DFT results

Within PBEsol, CrMoN<sub>2</sub> (space group No. 164) (P-3m1 ordering, 62% unlike pairs) (remark: doubtful: the cells may differ in a second way, such as a distortion that only some of them made, so their differences needn't come from the stated change) is found to have a DOS near E<sub>F</sub> (about ±0.4 eV) of 0.609 states/eV per atom and a total energy with respect to the Cm-ordered phase of 0.631 meV atom⁻¹. Within r²SCAN, TaMo<sub>7</sub> (space group No. 12) is found to have a cell length a of 5.503 Å, a lattice parameter b of 8.964 Å, a lattice constant c of 5.489 Å, a crystallographic density D<sub>x</sub> of 11.10 g/cm^3, a mean nearest-neighbor separation of 2.732 Å and an angle β between the conventional lattice vectors a and c of 109.5 degrees. Within PBE0@PBE, K<sub>3</sub>TaSb<sub>2</sub>O<sub>9</sub> (space group No. 164) is found to have a theoretical smallest direct gap of 4.451 eV. BaSrTiSnO<sub>6</sub> (space group No. 216) was studied in MACE-MPA-0 (machine-learned potential), where its VRH shear modulus G equals 93.86 GPa, its modulus of elasticity (Hill average) equals 233.1 GPa, its C<sub>11</sub> equals 272.7 GPa, its C<sub>12</sub> equals 89.29 GPa and its C<sub>44</sub> equals 95.34 GPa. Pb<sub>2</sub>GeSn (space group No. 156) (P = 3 GPa) was studied in r²SCAN, where its cell length a equals 4.452 Å, its lattice constant c equals 15.26 Å, its crystallographic density D<sub>x</sub> equals 7.681 g/cm^3, its mean nearest-neighbor separation equals 2.746 Å, its minimum first-shell coordination distance d<sub>min</sub> of Pb equals 2.707 Å and its maximum first-shell Pb–neighbour separation r<sub>max</sub> equals 2.910 Å. Within PBEsol, NbFe (space group No. 65) (remark: not the ground state) is found to have a crystallographic density D<sub>x</sub> of 8.786 g/cm^3, a mean nearest-neighbor separation of 2.589 Å, a cell length a of 3.215 Å, a lattice parameter b of 4.308 Å, a lattice constant c of 4.060 Å and an average Fe-site bond length (14 nearest neighbors) of 2.813 Å. TiSi<sub>6</sub>C<sub>7</sub> (space group No. 160) (uniaxial strain ∥ [0001]: +0.75%) was studied in GFN1-xTB (tight binding), where its theoretical smallest direct gap equals 0.787 eV. Experimentally, Cu (Fm-3m) has a volume of 11.81 Å³/atom (diffraction). Cu (space group Fm-3m) was studied in TPSS, where its cell volume per atom equals 11 Å3/atom. Experimentally, BaSnO3 (Pm-3m) has a band gap of 3.15 eV (powder, diffuse reflectance). Within GW (G₀W₀@PBE), cubic BaSnO<sub>3</sub> is found to have a theoretical band gap E<sub>g</sub> of 1.3 eV. Within PBE+D3(BJ), CdTe5 (space group Pmna) is found to have a crystallographic density D<sub>x</sub> of 6.661 g/cm^3, a mean nearest-neighbor separation of 2.995 Å, a cell length a of 7.969 Å, a lattice parameter b of 6.023 Å, a lattice constant c of 7.795 Å and a first-shell ⟨d⟩ at the Te site of 2.994 Å. Experimentally, CdS (P63mc) at ambient pressure has a static permittivity of 9.02 (single crystal, 300 K, component for shear acoustic mode). Within PBEsol, zinc-blende CdS (space group F-43m) (at 4 GPa) (remark: doubtful) is found to have a low-frequency dielectric constant of 9. Within PBEsol, RuFe<sub>3</sub>Si<sub>4</sub> (space group No. 146) (+1% (0001) biaxial strain) (remark: doubtful: the gap is so narrow that the bands may be crossed or inverted) is found to have a theoretical smallest direct gap of 0.163 eV. Within r²SCAN, Pb<sub>3</sub>Zr<sub>2</sub>TiO<sub>9</sub> (space group No. 6) (+1.6% (010) biaxial strain) is found to have an energy difference ΔE with respect to the unstrained lattice of 3.985 meV atom⁻¹ and a mean in-plane stress (negative in compression) of 2.931 GPa. GeSc<sub>2</sub>Se<sub>2</sub>Te<sub>2</sub> (space group No. 44) was studied in PBE, where its cell volume per atom equals 27 Å3/atom. Within optB86b-vdW, Ir<sub>2</sub>TlPb<sub>2</sub> (space group No. 164) is found to have a theoretical band gap E<sub>g</sub> of 0.0 eV. PtWSe4 (space group P2/m) was studied in vdW-DF-cx, where its DOS near E<sub>F</sub> (about ±0.2 eV) equals 0.553 states/eV per atom. Within PBE, Mn3FeGe4 (space group R3) (at 2 GPa) is found to have a net magnetization of 0.9 μB/atom. PdAg3Sn4 (space group P2/m) was studied in PET-OMAD-S (machine-learned potential), where its VRH shear modulus G equals 16.00 GPa, its modulus of elasticity (Hill average) equals 44.79 GPa, its Voigt-Reuss-Hill Poisson ratio ν<sub>VRH</sub> equals 0.400, its polycrystalline longitudinal sound velocity equals 3.333 km s⁻¹, its polycrystalline shear wave velocity equals 1.360 km s⁻¹ and its θ<sub>D</sub> from the mean sound velocity equals 164.3 K. Within PBE, BaSrRu<sub>2</sub>O<sub>6</sub> (space group No. 38) (remark: doubtful: it includes the strain energy of another functional's geometry) is found to have a heat of formation of -1.7 eV per atom. Measurements on unstrained Na2TiO3 (phase not stated) find a density of 3.19 g/cm³. Within PBEsol, Na2TiO3 (space group C2/c) (+1% uniaxial strain along [001]) is found to have a cell length a of 5.298 Å, a lattice parameter b of 9.177 Å, a lattice constant c of 11.01 Å, a crystallographic density D<sub>x</sub> of 3.574 g/cm^3, a mean nearest-neighbor separation of 2.072 Å and a minimum first-shell coordination distance d<sub>min</sub> of Ti of 1.972 Å. In experiments on unstrained Li2MnO2 (P-3m1), a = 3.195, c = 5.303 Å (diffraction). 1T-Li<sub>2</sub>MnO<sub>2</sub> (uniaxial strain ∥ [0001]: +1%) was studied in PBEsol, where its cell length a equals 3.161 Å, its lattice constant c equals 5.286 Å, its crystallographic density D<sub>x</sub> equals 3.660 g/cm^3, its mean nearest-neighbor separation equals 1.995 Å, its minimum first-shell coordination distance d<sub>min</sub> of Li equals 1.935 Å and its maximum first-shell Li–neighbour separation r<sub>max</sub> equals 2.056 Å. Within r²SCAN, Tl2MnGaF7 (space group Imma) is found to have a net magnetization of 0.0 μB/atom. Within r²SCAN, Ge3Si3N8 (space group Cc) (-0.75% biaxial strain in the (001) plane) (remark: doubtful) is found to have a hole effective mass (harmonic mean over directions) of 1.558 m_e. α-CoSO<sub>4</sub> (P = 4.5 GPa) was studied in PET-OMat-S (machine-learned potential), where its wavenumber of the lowest-lying optical phonon at the Brillouin zone centre (negative if imaginary) equals 142.3 cm⁻¹. SnBiSbTe4 (space group I-4m2) was studied in PBEsol, where its heat of formation equals -0.1 eV per atom. Within LDA, Ga4Se3Te3 (space group P2/m) is found to have a DOS near E<sub>F</sub> (about ±0.2 eV) of 0.350 states/eV per atom. In experiments on GaAs (phase not stated), the band gap is 1.43 eV (low-temperature grown). Within PBE0, wurtzite GaAs (space group P63mc) (at 1 GPa) is found to have a theoretical band gap E<sub>g</sub> of 1.6 eV. elpasolite Cs<sub>2</sub>LiLaBr<sub>6</sub> was studied in PBEsol, where its theoretical band gap E<sub>g</sub> equals 4.0 eV. Within CHGNet 0.3.0+D3(BJ) (machine-learned potential), Ca<sub>2</sub>ScNbO<sub>6</sub> (space group No. 87) is found to have a cell volume per atom of 12 Å3/atom. Measurements on unstrained Hf5Ga3 (P63/mcm) find a volume of 19.48 Å³/atom (diffraction). Within PBEsol, Hf<sub>5</sub>Ga<sub>3</sub> (space group No. 193) (+1.2% (0001) biaxial strain) is found to have a cell volume per atom of 19 Å3/atom. Within PBEsol, LaCo2B2 (space group I4/mmm) is found to have a D(E<sub>F</sub>) of 0.447 states/eV per atom. Hf<sub>5</sub>SiN<sub>8</sub> (space group No. 166) was studied in PBEsol, where its electron band mass equals 0.33 m_e.